DFT results

[GGA-PBEsol] NaLaTi2O6 in P4/mmm, -0.8% uniaxial strain along [110]: lattice parameter a = 3.839 Å, length of lattice vector c = 7.810 Å, ρ = 5.101 g/cm3, average nearest-neighbour interatomic distance = 2.073 Å, minimum first-shell coordination distance d_min of Na = 2.701 Å, longest Na–X distance (X = first-shell neighbor) = 2.839 Å
[DFT-LDA] Mg7ZnSe6Te2 in Amm2: ΔH_f = -1.0 eV/atom
[r²SCAN] KInP2S7 in C2, +3% biaxial strain in the (010) plane, other dimensions held: average nearest-neighbour interatomic distance = 2.211 Å, minimum first-shell coordination distance d_min of P = 2.011 Å, longest P–X distance (X = first-shell neighbor) = 2.170 Å
[WC] MgPb2S2Se in #156: hole effective mass (harmonic mean over directions) = 0.664 m_0
[DFT-LDA] Al2NP in #156: V/N = 15 A^3/atom
[HSEsol] HfVTe4, atomically thin sheet: net magnetization = 0.3 μB/atom
[DFT-LDA] RuCoNiSi6 in Imm2, +1.5% shear strain between [100] and [001]: average nearest-neighbour interatomic distance = 2.307 Å, minimum first-shell coordination distance d_min of Ni = 2.315 Å, longest Ni–X distance (X = first-shell neighbor) = 2.335 Å
[LAK] orthorhombic sodium tetrafluoroborate: conduction-band effective mass = 0.62 m_0
[DFT-LDA] Ru9Rh in #187, (0001) in-plane biaxial strain of -3%: theoretical band gap E_g = 0.0 eV
[Stillinger-Weber (force field)] ordered W0.5Mo0.5S2, atomically thin sheet, at the lattice parameters of WMoSe4 (remark: without LO-TO splitting): ω_max(Γ) = 494 1/cm
[PBE+D3(BJ)] ordered TiS1.25Se0.25Te0.5 in #156, under 2 GPa: V/N = 20 A^3/atom
[r²SCAN] RbNi3Al8O17 in R3m: highest spin magnetic moment among all atomic sites = 1.050 μB
[DFT-LDA] Sn3Ge2Si in P3m1: V/N = 27 A^3/atom
[GGA-PBE] Ti3N2O3 in #8, (010) in-plane biaxial strain of -0.5%: V/N = 12 A^3/atom
[r²SCAN] CuPt-ordered InGaP2 in R3m: lowest zone-center optical phonon frequency (negative if imaginary) = 65.32 1/cm
[DFT-LDA] CoRuGeSi in #25, at the lattice parameters of CoNiGeSi: net magnetization = 0.1 μB/atom
[LAK] Sr4Bi3 in #220, uniaxial strain ε = +2.4% along [111]: V/N = 40 A^3/atom [measured: unstrained Sr4Bi3 (I-43d): volume = 36.81 Å³/atom (diffraction)]
[LAK] CaCdO2 in #123 (remark: without LO-TO splitting): ω_max(Γ) = 413 1/cm
[PET-OMat-S (machine-learned potential)] InAlS3 in P63/mmc: V/N = 21 A^3/atom
[GGA-PBE] Bi2ScFeO6 in #146: V/N = 14 A^3/atom
[DFT-LDA] platinum disulfide (PtS2) in #186: ΔH_f = -0.5 eV/atom [measured: PtS2 (P-3m1): formation enthalpy = -110.5 kJ/mol, or -0.3818 eV/atom (298 K)]
[RPBE] chromium tantalate (CrTaO4) in #65: net magnetization = 0.5 μB/atom
[DFT-LDA] YCI, sheet: WF = 4.6 eV
[GGA-PBE] GaSc3O6 in #148, under 12 GPa: lowest zone-center optical phonon frequency (negative if imaginary) = 180.2 1/cm, mean clamped-ion dielectric constant = 4.536, directionally averaged long-wavelength refractive index = 2.130, n_e − n_o = -0.120
[GGA-PBEsol] TaWGe2Si2 in #12, (010) in-plane biaxial strain of +1% (remark: doubtful: the k-mesh, or the interpolation on it, may be too coarse): D(E) averaged from about 0.2 eV below to about 0.2 eV above E_F = 0.271 states/eV per atom
[GGA-PBEsol] SrTiGeO5 in #14: lattice parameter a = 6.789 Å, cell length b = 9.048 Å, length of lattice vector c = 7.222 Å, ρ = 4.707 g/cm3, average nearest-neighbour interatomic distance = 1.860 Å, conventional unit cell angle β = 113.6 deg [measured: a = 6.785 Å (298 K, powder X-ray diffraction, on the paper's own axes)]
[GGA-PBE] barium dititanate (BaTi2O5) in #12, (001) in-plane biaxial strain of -3%: conduction-band effective mass = 0.80 m_0
[PBE+U] K3Mn2NiF9 in P63/mmc: ΔH_f = -2.9 eV/atom
[LAK] ScGe2InTe5 in P3m1 (remark: doubtful: it includes the strain energy of another functional's geometry): ΔH_f = -0.4 eV/atom
[DFT-LDA] alpha-GeTe in R3m, at 3 GPa (remark: without LO-TO splitting): ω_max(Γ) = 129 1/cm [measured: GeTe (rhombohedral, R3m) at ambient pressure: highest zone-centre phonon = 122 cm⁻¹ (A1 mode, Raman)]
[GGA-PBEsol] SiTeO4 in #65, at the lattice parameters of GeTeO4: lowest zone-center optical phonon frequency (negative if imaginary) = -158.2 1/cm
[GGA-PBEsol] ordered Si0.5Sn0.5 in #166: C13 = 40.64 GPa, C33 = 114.1 GPa, C44 = 22.87 GPa, isotropic Poisson ratio (VRH) = 0.331, estimated Vickers hardness (empirical correlation) = 3.070 GPa, speed of sound (longitudinal, polycrystalline) = 4.196 km s⁻¹